Calculated properties

1. CaRhGeSi2 in I4mm: PBEsol formation enthalpy -0.7 eV/atom
2. AlZr6Sn in P-6m2: PET-OMAD-S (machine-learned potential) formation enthalpy -0.4 eV/atom
3. tetragonal Ru2HfB2 in I4/mmm, at p = 12 GPa: r2SCAN (remark: without LO-TO splitting) ω_max(Γ) 614 cm^-1
4. tetragonal Ga3Al3Co2Ti4 in I4/mmm: r2SCAN formation enthalpy -0.5 eV/atom
5. tetragonal Ag2Sr2SiGe in P4mm: PBEsol formation enthalpy -0.4 eV/atom
6. Al5P2AsSb2 in R3m, -1% biaxial strain in the (0001) plane: HSE06 theoretical band-gap energy 0.8 eV
7. rhombohedral RhLiNa2Cl6 in R3: r2SCAN (remark: doubtful) average electron effective mass 4.43 m0
8. Y2Zr3Zn2 in R3m: r2SCAN+SOC theoretical band-gap energy 0.0 eV
9. trigonal B5AlAs2Sb4 in P3m1: PBEsol formation enthalpy 0.3 eV/atom
10. orthorhombic NiIrLa in Imma: PBEsol electron-phonon resistivity at 300 K 36 uOhm cm
11. orthorhombic PbSnSeTe in Pmc2_1: HSEsol theoretical lowest direct band-gap energy E_dir 0.771 eV
12. orthorhombic AlAgTe2 in Pmn2_1, -1.6% biaxial strain parallel to (100): PBEsol (remark: without LO-TO splitting) ω_max(Γ) 351 cm^-1
13. rhombohedral Sn2LiNaBr6 in R3: HSE06 Debye temperature (elastic) 107.7 K
14. NaCuHgSnSe4 in I-4, -1.2% biaxial strain in the (110) plane: HSE06 theoretical band-gap energy 1.0 eV
15. tetragonal ZnMgLi2Sb2 in P-4m2: HSE06 length of lattice vector a 4.594 Å, c-axis lattice parameter 6.501 Å, mass density 4.201 g cm⁻³, nearest-neighbor distance averaged over all atoms 2.802 Å
16. tetragonal AgSr2LiO4 in P4/mmm: RPA@r2SCAN formation enthalpy -2.0 eV/atom
17. monoclinic Pt2P3N in P2_1: r2SCAN lowest q = 0 optical phonon frequency ν_opt (minus sign if imaginary) 116.1 cm^-1
18. rhombohedral ZnCo4Nb3 in R-3m: r2SCAN formation enthalpy -0.1 eV/atom
19. AuCu2SbS4 in I-42m, -1% uniaxial strain along [001]: PET-MAD-S 1.6 (machine-learned potential) (remark: without LO-TO splitting) ω_max(Γ) 322 cm^-1
20. trigonal Zn3HgCd2Se6 in P3m1: PET-OMat-S (machine-learned potential) lowest q = 0 optical phonon frequency ν_opt (minus sign if imaginary) 21.27 cm^-1, lattice thermal conductivity at room temperature, averaged over x, y and z 2.029 W m⁻¹ K⁻¹, basal-plane (⊥ c) lattice thermal conductivity at room temperature 2.359 W m⁻¹ K⁻¹, lattice thermal conductivity parallel to c (300 K) 1.369 W m⁻¹ K⁻¹, isotopically pure lattice thermal conductivity κ_pure at room temperature, averaged over x, y and z 2.065 W m⁻¹ K⁻¹
21. Al3PAs2 in P63mc: PBEsol average electron effective mass 0.38 m0
22. orthorhombic Be3Cd2S3Se2 in Imm2: r2SCAN volume 19 Å^3/atom
23. trigonal Sn2AgPd2 in P-3m1: PET-OMAD-S (machine-learned potential) (remark: without LO-TO splitting) ω_max(Γ) 191 cm^-1
24. monoclinic Ge5Si3 in Pm, +3.6% biaxial strain parallel to (001): MACE-MPA-0 (machine-learned potential) volume 23 Å^3/atom
25. hexagonal Au5Y in P6/mmm: r2SCAN formation enthalpy -0.4 eV/atom
26. orthorhombic GaLiSi2O6 in C222: PBEsol volume 14 Å^3/atom [experimental value: GaLiSi2O6 (P21/c): volume 10.03 Å³/atom (125 K, diffraction)]
27. orthorhombic Al2InAs3 in Imm2, at p = 2 GPa: HSE06 theoretical lowest direct band-gap energy E_dir 2.110 eV
28. tetragonal Zn2HgBeS4 in I-42m: PET-OMat-S (machine-learned potential) volume 20 Å^3/atom
29. Ti2CGe MAX phase, +1% biaxial strain parallel to (10-10): r2SCAN+D3(BJ)-ATM volume 13 Å^3/atom
30. LaY2In3 in P4/mmm: PET-OMat-S (machine-learned potential) compression modulus 54 GPa
31. Ni4Sn5Ge3 in P-43m, +0.8% uniaxial strain along [001]: r2SCAN (remark: without LO-TO splitting) ω_max(Γ) 217 cm^-1
32. monoclinic Al5Ag in C2/m: optB86b-vdW volume 17 Å^3/atom